Simulation summary

We ran GGA-PBEsol on tetragonal KLaHf2O6 [P4/mmm] (with the lattice vectors of KLaTi2O6) and found that its C33 is 678.9 GPa, its C44 is 58.77 GPa, its Poisson's ratio (Hill) is 0.347, its isotropic aggregate VP is 7.202 km s⁻¹, its polycrystalline transverse sound velocity is 3.485 km s⁻¹ and its Debye temperature from elastic constants is 512.4 K.

We ran EAM (force field) on orthorhombic Ti5Al [Cmmm] (ε_biax = -0.8% in the (001) plane) and found that its E_strained − E_unstrained is 0.980 meV atom⁻¹ and its direction-averaged in-plane stress σip (positive for tension) is -1.161 GPa.

When cubic Ba2FePbO6 [Fm-3m] (under an applied pressure of 12 GPa) is calculated with LDA (remark: not the ground state), the electronic DOS in a window of about ±0.2 eV centered on the Fermi energy is 0.405 states/eV per atom, the spin polarization near EF is -76.77 % and the largest local magnetic moment (spin contribution) is 2.540 μ_B.

We ran r²SCAN on tetragonal Ti2Nb3Ru5 [P4/mmm] (under an applied pressure of 5 GPa) and found that its cell parameter a is 3.061 Å, its c lattice constant is 15.90 Å, its density is 9.806 g/cm³, its mean nearest-neighbor separation is 2.666 Å, its shortest Ti nearest-neighbour distance is 2.627 Å and its distance from titanium to the furthest atom in its first coordination sphere is 2.633 Å.

We ran HSE06+D3 on orthorhombic Al2NP [Pmma] and found that its calculated VBM–CBM gap is 1.10 eV.

In experiments on TiSe2 (P-3m1) at ambient pressure, the C33 is 39 GPa and the C44 is 14.3 GPa. We ran rVV10 on 1T-TiSe2 [P-3m1] (at 0.5 GPa) and found that its C13 is 20.05 GPa, its C33 is 55.54 GPa, its C44 is 15.57 GPa and its Poisson's ratio (Hill) is 0.255.

We ran rev-vdW-DF2 on trigonal Hf3SnSe7Te [P3m1] and found that its cell parameter a is 3.783 Å, its c lattice constant is 25.20 Å, its density is 7.098 g/cm³ and its mean nearest-neighbor separation is 2.711 Å.

Experiment gives unstrained BiFeO3 (perovskite, R3c) an ordered moment of 3.7 μB (for Fe, neutron diffraction). When BiFeO3 [P4mm] (+2.4% uniaxial strain along [110], other dimensions held) is calculated with HSE, the largest local magnetic moment (spin contribution) is 4.089 μ_B.

When a free-standing 2D crystal of InS is calculated with HSE06@PBE, the calculated lowest direct band-gap energy E_dir is 2.648 eV.

We ran PET-OMat-S (machine-learned potential) on tetragonal InGa6P7 [I-4m2] and found that its V/N is 21.6 Å³/atom.

We ran LDA on C8H18N2Se4 [C2/m] and found that its me* is 1.42 mₑ.

We ran r²SCAN+D3(BJ) on monoclinic C2H6Zn [P21/c] (under an applied pressure of 8 GPa) and found that its harmonic average of the effective mass of holes over crystal directions is 1.369 mₑ.